Calculated properties

Q: What does HSEsol give for the (101) surface of Fe5Co4Ni (P4/m) (10.3 Å film)?
A: The electron work function is 4.2 eV.

Task: estimate the r2SCAN result for a (110) slab of H6 Pt1 Sr2 (Cmce, No. 64) (5.1 Å thick layer).
Answer: IP 4.5 eV

Q: What does PBEsol give for In incorporated on the Cu sublattice in B1 C4 Cu1 N4 (P-43m, No. 215) (1/4 substitution) (remark: doubtful: the result may have an error that comes from the set-up or the analysis)?
A: The largest atomic spin magnetic moment is 0.070 Bohr magnetons.

Q: What does HSE06 give for CsAgCdTe2 (I-4m2)?
A: The formation energy from the elements is -0.7 eV atom⁻¹.

Task: estimate the HSE06 result for the (110) surface of Pt5Pd3 (P4/mmm) (9.8 Å film).
Answer: mean density of states in a window of roughly ±0.2 eV centred on EF 0.983 states/eV per atom

Task: estimate the PET-OMat-S (machine-learned potential) result for a neutral vacant Mo site (site 3 of 3) in C2 Mo3 N2 Ti1 (P3m1, No. 156) (32-atom supercell, elemental reference states).
Answer: formation energy E_f 3.2 eV

Q: What does SevenNet-l3i5 (machine-learned potential) give for As1 Ir1 Zr1 (Imm2, No. 44) (remark: without LO-TO splitting)?
A: The highest optical phonon frequency at Γ is 236 cm^-1.

Q: What does r2SCAN+D3(BJ) give for a neutral vacant O site (next to 1 Mo) in In2 Mo1 O8 Sb1 (Cmmm, No. 65) (supercell of 24 atoms) (remark: not the ground state)?
A: The calculated largest energy gap near the Fermi level is 0.338 eV and the calculated energy gap between occupied and unoccupied states is 0.338 eV.

Task: estimate the PBEsol+SOC result for Cu3 Mg4 Rh1 (P4/mmm, No. 123).
Answer: mean density of states in a window of roughly ±0.4 eV centred on EF 0.397 states/eV per atom

Q: What does PBEsol give for Ag incorporated on the Cd sublattice in Cd1 In2 O4 (I41/amd, No. 141) (1/4 substitution)?
A: The substitutional energy is 3.1 eV.

Task: estimate the Stillinger-Weber (force field) result for S1 Te2 Zn3 (Cc, No. 9).
Answer: Debye temperature from elastic constants 279.9 K

Q: What does vdW-DF give for a neutral Li vacancy (site 6 of 6) in Li3TaO4 (P2/c) (48-atom cell)?
A: The calculated largest energy gap near the Fermi level is 4.381 eV and the calculated energy gap between occupied and unoccupied states is 0.000 eV.
In experiments on undoped Li3TaO4 (alloy, Fm-3m), the band gap is 4.65 eV.

Task: estimate the r2SCAN result for Cu incorporated on the Pt sublattice in Mo1 Pt3 Ru3 Ta1 (P-6m2, No. 187) (1/9 substitution).
Answer: mean density of states in a window of roughly ±0.4 eV centred on EF 0.588 states/eV per atom

Task: estimate the EAM (force field) result for Ni7 Pt3 (Pmm2, No. 25).
Answer: B0 190 GPa

Q: What does SG4 give for the (11-20) surface of Ba2AuCuAs2 (P-6m2) (4.4 Å film)?
A: The IP is 2.9 eV.

Q: What does MACE-MPA-0 (machine-learned potential) give for C incorporated on the N sublattice (site 3 of 4) in Ga1 In1 N2 (Pc, No. 7) (1/16 substitution)?
A: The substitutional energy is 2.2 eV.

Task: estimate the r2SCAN+D3(BJ)+SOC result for Au1 Cl4 K5 (C2/m, No. 12).
Answer: calculated electronic band gap 3.6 eV

Q: What does SevenNet-0 (machine-learned potential) give for Cl incorporated on the O sublattice in Cu1 La1 O3 (R-3c, No. 167) (1/24 substitution)?
A: The substitutional energy is 1.5 eV.

Q: What does PBEsol give for TiPtAu (P4/nmm)?
A: The frequency of the lowest Γ-point optical mode (negative values denote imaginary frequencies) is 66.83 cm^-1.

Task: estimate the PBEsol result for Al1 Ti5 Zn4 (P4/mmm, No. 123) (remark: without LO-TO splitting).
Answer: highest optical phonon frequency at Γ 319 cm^-1

Task: estimate the HSE06 result for a (11-20) slab of Ag1 Co3 (P-6m2, No. 187) (7.7 Å thick layer).
Answer: net spin moment 1.5 Bohr magnetons per atom

Q: What does r2SCAN give for In2Al5P2As5 (R3m)?
A: The a-axis length is 4.059 Å and the lattice constant c is 69.71 Å.

Q: What does N12-SX give for the (010) surface of In4GaAs3Sb2 (Cm) (6.6 Å film)?
A: The calculated electronic band gap is 0.9 eV.

Q: What does r2SCAN give for a neutral vacant S site (site 2 of 2) in Cr1 K1 S2 (R3m, No. 160) (supercell of 28 atoms)?
A: The calculated largest energy gap near the Fermi level is 0.746 eV and the calculated energy gap between occupied and unoccupied states is 0.000 eV.

Q: What does HSE06 give for a (100) slab of Ag3 Ga1 Pd4 (I4/mmm, No. 139) (10.4 Å thick layer)?
A: The mean density of states in a window of roughly ±0.2 eV centred on EF is 0.197 states/eV per atom.

Task: estimate the mBEEF result for a (100) slab of Ga1 La2 Ni2 (P4/mbm, No. 127) (7.2 Å thick layer).
Answer: electron work function 2.5 eV

Q: What does r2SCAN give for a (0001) film of Au2In3 (about 13 Å thick)?
A: The calculated electronic band gap is 0.0 eV.

Task: estimate the r2SCAN result for Nb1 Se1 (P-6m2, No. 187).
Answer: volume 18 A^3/atom

Task: estimate the GAM result for Hf2 Na1 O6 Zr1 (Cm, No. 8) (remark: doubtful: it includes the strain energy of another functional's geometry).
Answer: mixing enthalpy with respect to Cm NaZr3O6 and Cm NaHf3O6 -15.21 meV/atom

Task: estimate the HSE06 result for TiAg4 (I4/m).
Answer: calculated electronic band gap 0.0 eV

Task: estimate the PBEsol result for Cu substituting for Ni in L12 MnNi3 (Pm-3m) (1 in 24).
Answer: mean density of states in a window of roughly ±0.4 eV centred on EF 1.126 states/eV per atom, spin polarisation in the vicinity of the Fermi level 17.67 %, net spin magnetisation per cell 36.34 Bohr magnetons and largest atomic spin magnetic moment 3.093 Bohr magnetons

Task: estimate the HSE06+D3 result for a sheet of RhSbSe4 (C2/m) (1 layer).
Answer: IP 6.2 eV